* B3 Ba5 F1 O9 [Pnma, orthorhombic]: HSE06+D3 calculated least direct gap 5.85 eV [experimental value: optical gap 5.3 eV (orthorhombic, Sr5(BO3)3F type, single crystal, 300 K, optical absorption)]